We ran HSE06+D3 on Zn2TiON2 (space group Cmc21) and found that its theoretical bandgap energy is 3.5 eV.
We ran G0W0 with spin-orbit coupling on AlAsO3 (space group R-3) and found that its theoretical bandgap energy is 6.5 eV.
We ran r2SCAN+rVV10 on Y4TaN5 (space group I4) and found that its theoretical bandgap energy is 0.0 eV.
When CdZn4Te4Se (space group Imm2) is calculated with an optimally tuned hybrid with spin-orbit coupling, the theoretical bandgap energy is 2.2 eV.
When LaSb3O9 (space group P21/m) is calculated with hybrid DFT (HSE06), the theoretical bandgap energy is 3.3 eV.
When Pb3TiO5 (space group P21) is calculated with hybrid DFT (HSE06), the theoretical bandgap energy is 3.6 eV.
When ZrGe2O6 (space group Pbcn) is calculated with hybrid DFT (HSE06), the theoretical bandgap energy is 4.8 eV.
When Ga4Sb2O9 (space group Pbam) is calculated with hybrid DFT (HSE06), the theoretical bandgap energy is 4.0 eV.
We ran r2SCAN+rVV10 on barium fluorapatite (Ba5(PO4)3F) and found that its theoretical bandgap energy is 5.8 eV.
We ran hybrid DFT (HSE06) on perovskite calcium metastannate and found that its theoretical bandgap energy is 4.3 eV. In the lab, it shows a band gap of 4.4 eV (powder, diffuse reflectance).
When GeSi2S6 (space group C2/c) is calculated with DD-r2SCANH with spin-orbit coupling, the theoretical bandgap energy is 3.3 eV.
We ran DFT (r2SCAN) on Ta3SiN4 (space group Pm-3m) and found that its theoretical bandgap energy is 0.0 eV.
We ran DFT (r2SCAN) on TiNb6Mo3 (space group C2/m) and found that its theoretical bandgap energy is 0.0 eV.
We ran HSE06+D3 on Ba2W2N5 (space group C2/m) and found that its theoretical bandgap energy is 0.7 eV.
When Ag2HgGeSe2S2 (space group C2) is calculated with HSE06+D3, the theoretical bandgap energy is 1.0 eV.
When SnS3 (space group P21/m) is calculated with hybrid DFT (HSE06), the theoretical bandgap energy is 0.8 eV.
When CuTeSeCl (space group P21/c) is calculated with an optimally tuned hybrid with spin-orbit coupling, the theoretical bandgap energy is 1.9 eV.
When Sr2Cu2ZrSe5 (space group C2/m) is calculated with hybrid DFT (HSE06), the theoretical bandgap energy is 0.6 eV.
We ran DD-r2SCANH with spin-orbit coupling on BaYCuS3 (space group Cmcm) and found that its theoretical bandgap energy is 2.5 eV.
When LiMgPdAl (space group F-43m) is calculated with DFT (r2SCAN), the theoretical bandgap energy is 0.0 eV.
When dysprosium orthoniobate (DyNbO4) (space group C2/c) is calculated with hybrid DFT (HSE06) (remark: 4f levels left out), the theoretical bandgap energy is 5.2 eV. When it is measured, the optical gap is 4.93 eV (from a fit with excitons, not a Tauc plot, at room temperature, by diffuse reflectance, on a powder).
When Nd4PdO7 (space group P-1) is calculated with hybrid DFT (HSE06) (remark: 4f levels left out), the theoretical bandgap energy is 2.7 eV.
When ordered CdTe0.5Se0.25S0.25 (space group I-42m) is calculated with hybrid DFT (HSE06), the theoretical bandgap energy is 1.4 eV.
We ran QSGW on Al2GeTe (space group I-42d) and found that its theoretical bandgap energy is 2.1 eV.